Calculated properties

DFT (PBE) run on Pb2SSe in R-3m finished: theoretical E_gap = 0.46 eV [lab value: PbS0.5Se0.5 (alloy, Fm-3m): band gap 0.33 eV (300 K)]
WC run on CoNi₂B₃ in C2/m, under an applied pressure of 6 GPa finished: theoretical E_gap = 0.00 eV
DFT (LDA) run on Pt₂Te₂SeS in P3m1 finished: theoretical E_gap = 0.00 eV
PBE+D3 run on Mg₆Zn₂CN in P4/mmm, -0.8% (100) biaxial strain finished: theoretical E_gap = 0.00 eV
DFT (PBEsol) run on PbGeSi₂O₈ in C2 finished: theoretical E_gap = 2.04 eV
DFT (LDA) run on SnCdSeTe in Pmn2₁, at the lattice parameters of SnGeSeTe finished: theoretical E_gap = 0.00 eV
DFT (PBEsol) run on TiW4Ru5 in P4/mmm, on the lattice of TiNb4Ru5 finished: theoretical E_gap = 0.00 eV
PBE+D3 run on CuAsBr₄ in C2/m, under an applied pressure of 1 GPa finished: theoretical E_gap = 0.00 eV
TPSS run on cubic zirconia in Fm-3m finished: theoretical E_gap = 3.58 eV [lab value: band gap 5.8 eV (cubic fluorite, indirect)]
HSE06@PBE run on W₂SSe₃ in C2/m finished: theoretical E_gap = 1.36 eV
DFT (PBEsol) run on Ru₃HgC in Pm-3m, -2% axial strain in the [110] direction finished: theoretical E_gap = 0.00 eV
DFT (PBEsol) run on ScCuOTe in Pmm2, +1% (001) biaxial strain finished: theoretical E_gap = 0.00 eV
hybrid DFT (HSE06) run on Li₂NbBiO₆ in R3, +4.5% (0001) biaxial strain finished: theoretical E_gap = 2.53 eV
DFT (PBE) run on sodium carbonate (Na₂CO₃) in C2/m finished: theoretical E_gap = 3.86 eV
PBE0 run on cinnabar-type mercury telluride finished: theoretical E_gap = 1.75 eV [lab value: HgTe (F-43m): band gap 0.0 eV (300 K)]
DFT (PBE) run on TaNbC₂ in P4/mmm finished: theoretical E_gap = 0.00 eV
DFT (LDA) run on 4H-carbon finished: theoretical E_gap = 4.77 eV [lab value: C (phase not stated): band gap 5.4 eV]
GW (G0W0@PBE) run on β-NaS in P63/mmc, +1% uniaxial strain along [0001], other dimensions held finished: theoretical E_gap = 2.83 eV
DFT (LDA) run on CuInIr4O8 in F-43m, +1.2% uniaxial strain along [110] finished: theoretical E_gap = 0.00 eV
HSE06@PBE run on CsCNS in Pnma, -1% (001) biaxial strain finished: theoretical E_gap = 5.40 eV
GW (G0W0@PBE) run on Mo₂S₂SeTe in P3m1, -1% axial strain in the [0001] direction (remark: doubtful) finished: theoretical E_gap = 0.65 eV
GW (G0W0@PBE) run on GaB₃P₄ in P-43m finished: theoretical E_gap = 1.05 eV
DFT (LDA) run on HZO (HfZrO₄) in Pc, +2% biaxial strain in (100), no Poisson relaxation finished: theoretical E_gap = 3.68 eV
HSE06@PBE run on cubic strontium hafnate, under an applied pressure of 2 GPa finished: theoretical E_gap = 5.54 eV [lab value: SrHfO3 (cubic perovskite, Pm-3m) at ambient pressure: band gap 6.1 eV]
DFT (PBEsol) run on ScZn₂Te₃H in P-6m2, at the lattice parameters of ScZn₂Te₃F finished: theoretical E_gap = 0.00 eV
DFT (LDA) run on SnSi3C4 in P3m1, +2.25% biaxial strain in the (0001) plane finished: theoretical E_gap = 1.29 eV
DFT (PBEsol) run on Hf2NbO6 in P-3m1, +3% biaxial strain in the (0001) plane finished: theoretical E_gap = 0.00 eV
DFT (PBEsol) run on rubidium hydride (RbH) in Fm-3m, at the lattice parameters of KH finished: theoretical E_gap = 2.48 eV
PW91 run on Ba₂ZrPbO₆ in P4/mmm finished: theoretical E_gap = 1.20 eV
HSE03 run on sodium bismuth sulfide (NaBiS₂) in R-3m, +3% axial strain along [11-20] at fixed cross-section finished: theoretical E_gap = 1.77 eV [lab value: NaBiS2 (alloy, Fm-3m): band gap 1.4 eV (nanostructure, optical absorption)]
GW (G0W0@PBE) run on CsRbCl₂ in P-3m1 finished: theoretical E_gap = 7.62 eV
GFN1-xTB (tight binding) run on TaWMo₂S₈ in P-6m2 finished: theoretical E_gap = 0.00 eV